{"compound": "CsLaIn2Br6", "space_group": "#146", "system": "La_In× (site 1 of 2), vs. pure elements, 40 atoms/cell", "method": "DFT-HSE06", "remark": "doubtful: it includes the strain energy of another functional's geometry", "formation energy [eV]": -0.75}
{"compound": "La2NiO4", "space_group": "#64", "system": "Ba_La, 12.5% Ba doping", "method": "r²SCAN+rVV10", "net spin moment of the cell [μB]": 7, "largest spin moment on one atom [μB]": 1.506}
{"compound": "L12 trinickel aluminide(3 1 1) slab", "system": "6.4-Å-thick slab", "method": "DFT (LDA)", "net magnetic moment [μB/atom]": 0.14}
{"compound": "V2Pt3Pd", "space_group": "#65", "method": "DFT-PBEsol", "bulk modulus [GPa]": 261}
{"compound": "Mg2Sc3Ni2(1 1 0) slab", "space_group": "#65", "system": "10.8-Å-thick slab", "method": "DFT-PBEsol", "work function [eV]": 3.66}
{"compound": "La3BiO6", "space_group": "#148", "method": "DFT-HSE06", "calculated widest gap near the Fermi level [eV]": 3.868, "calculated gap between filled and empty levels [eV]": 3.868}
{"compound": "Co2Pt2Ni3", "space_group": "I4/mmm", "system": "(001) surface, 12.2 Å film", "method": "DFT-r2SCAN", "surface energy [J/m2]": 1.72}
{"compound": "Hf2ZrTiS8", "space_group": "P1", "system": "As substituting for S (site 8 of 8), 1 in 16", "method": "r²SCAN+D3(BJ)", "lattice constant a [Å]": 3.591, "lattice constant b [Å]": 6.227, "lattice constant c [Å]": 12.02, "mean distance from the doped site to its 3 nearest neighbours [Å]": 2.667, "change in volume per atom [%]": -0.921}
{"compound": "tellurium trioxide", "space_group": "#167", "system": "Ca_Te, 1/8 substitution", "method": "PBEsol+SOC", "calculated widest gap near the Fermi level [eV]": 0.935, "calculated gap between filled and empty levels [eV]": 0.000, "lab value": "undoped TeO3 (VF3-type rhombohedral (phase I, beta-TeO3), R-3c): band gap = 3.25 eV (powder)"}
{"compound": "Ti2Ta2CoAl7", "space_group": "#44", "system": "V_Ti× (site 1 of 2), vs. pure elements, 24 atoms/cell", "method": "DFT-PBEsol", "formation energy [eV]": 2.20}
{"compound": "HfTi3W4As8", "space_group": "Cm", "method": "DFT-r2SCAN", "mean distance from Ti to its 8 nearest neighbours [Å]": 2.717, "mean distance from Hf to its 8 nearest neighbours [Å]": 2.757}
{"compound": "TiMo4", "space_group": "#166", "method": "DFT (LDA)", "density of states within about 0.4 eV of the Fermi level [states/eV per atom]": 0.601}